DFT results

AuS (gold monosulfide) (P21/c)
functional: r2SCAN meta-GGA
average volume per atom: 20.8 Å³ per atom

L12 Fe3Ge, +2% [001] uniaxial strain, lateral dimensions fixed
functional: PBEsol+DMFT
computed energy band gap: 0.00 eV

CaB2GeO6 (R-3)
functional: HSE06 hybrid DFT
ΔH_f: -2.52 eV atom⁻¹

Pb5Se7 (C2/m)
functional: DFT (PBEsol)
mass density: 7.886 g/cm³
average nearest-neighbor distance: 2.873 Å
cell parameter along the b axis: 4.113 Å
mean first-shell distance at the Pb site: 3.005 Å

Hf2RhZn3 intermetallic (P4mm)
functional: PET-MAD-S 1.6 (machine-learned potential)
lowest optical-branch frequency at the BZ center (negative for an imaginary mode): 66.53 cm-1

Ag2AuSn4 intermetallic (C2/m)
functional: PET-OMat-S (machine-learned potential)
bulk modulus K: 56 GPa

SrO2 (strontium dioxide) (Pnma)
functional: TPSSh
reflectance (589 nm): 6.565 %
optical constant n at 589 nm: 1.689
extinction coefficient κ (λ = 589 nm): 0.000
optical constant n at 193 nm: 1.848
extinction coefficient κ (λ = 193 nm): 0.142

MgZn7Te8 (I-42m)
functional: DFT (PBEsol)
electron band mass: 0.09 m_e

C14H20CuF12N2O2 (P2/c), P = 1.5 GPa
functional: HSE06+D3
net spin moment: 0.02 μB per atom

Sn2Ge3Se2Te3 (C2/m)
functional: revTPSS
remark: doubtful: it includes the strain energy of another functional's geometry
ΔH_f: -0.22 eV atom⁻¹

lutetium copper oxide (LuCuO2) (R-3m)
functional: HSE06 hybrid DFT
average volume per atom: 14.8 Å³ per atom

Ga2SSe2 (P-3m1)
functional: TM
DOS within ~0.2 eV of E_F: 0.243 states/eV per atom

Cd2Hg2Te3S (P1)
functional: r2SCAN+D3(BJ)
remark: doubtful: it includes the strain energy of another functional's geometry
ΔH_f: -0.37 eV atom⁻¹

TiZrCN (R3m), uniaxial strain ∥ [1-100]: -1.6%
functional: PET-OMAD-S (machine-learned potential)
average volume per atom: 10.8 Å³ per atom

4H-elemental silicon (P63/mmc)
functional: DFT (PBEsol)
Debye temperature from elastic constants: 621.4 K
expt.: Si (Fd-3m): Debye temperature = 645 K (compiled low-temperature limit)

V7Ru intermetallic (Im-3m)
functional: rMS-RPBEl
DOS within ~0.2 eV of E_F: 1.408 states/eV per atom

tantalum antimonide (Ta8Sb) (I4/mmm)
functional: DFT (PBEsol)
remark: doubtful: the cell is unstable against strain in DFT
elastic stiffness coefficient c11: 204.8 GPa
elastic stiffness coefficient c12: 229.2 GPa
elastic stiffness coefficient c13: 158.8 GPa
elastic stiffness coefficient c33: 267.1 GPa
elastic stiffness coefficient c44: 80.94 GPa

sodium lanthanum lead oxide (NaLaPb2O6) (P4/mmm)
functional: DFT (PBEsol)
average volume per atom: 14.9 Å³ per atom

Sr2Ni3ZnGa4 intermetallic (P-4m2)
functional: r2SCAN meta-GGA
lowest optical-branch frequency at the BZ center (negative for an imaginary mode): 50.29 cm-1

ZnTaNi2 intermetallic (P4/mmm)
functional: HSE06 hybrid DFT
lowest optical-branch frequency at the BZ center (negative for an imaginary mode): 123.7 cm-1

Cs2Ca2PAs (P4mm)
functional: HSE06 hybrid DFT
average volume per atom: 36.2 Å³ per atom

V2GaS4 (I41/amd), -1% uniaxial strain along [110]
functional: DFT (PBEsol)
net spin moment: 0.00 μB per atom

Zr4AuCu intermetallic (I422)
functional: DFT (PBEsol)
DOS within ~0.2 eV of E_F: 1.308 states/eV per atom

AuSbTe2 (Cmmm)
functional: DFT-LDA
DOS within ~0.2 eV of E_F: 0.478 states/eV per atom

cesium copper telluride (Cs2CuTe2) (C2/m)
functional: MACE-MPA-0 (machine-learned potential)
bulk modulus K: 21 GPa

rubidium barium iridium oxide (Rb2BaIrO4) (P-4m2)
functional: optPBE-vdW
computed energy band gap: 0.39 eV

CuSc2AlO5 (P3m1)
functional: rev-vdW-DF2
ΔH_f: -2.74 eV atom⁻¹

Sn2Ge3Se5 (Immm)
functional: MS-B86bl
average volume per atom: 24.3 Å³ per atom

SnO (stannous oxide) (Pmn21)
functional: rev-vdW-DF2
hole effective mass (harmonic mean over directions): 0.889 m_e

C11H7N (P21), P = 3 GPa
functional: r2SCAN+D3(BJ)
computed minimum direct band gap: 2.601 eV

In4Al3As4Bi3 (R3m)
functional: r2SCAN meta-GGA
computed energy band gap: 0.00 eV

As2SO2 (P1), P1 site ordering, fraction of unlike pairs = 67%
functional: evGW@r2SCAN
computed energy band gap: 5.24 eV